Computed values

| formula | symmetry | system | method | result | observed |
|---|---|---|---|---|---|
| intermetallic ScNbSn4 | F222 | - | revPBE | density of states within about 0.2 eV of the Fermi level 0.459 states/eV per atom | - |
| titanium aluminide | P-6m2 | (0001) in-plane biaxial strain of +2% | DFT (PBE) | calculated band gap 0.0 eV | unstrained TiAl (P4/mmm): band gap = 0 eV (metallic, no gap) |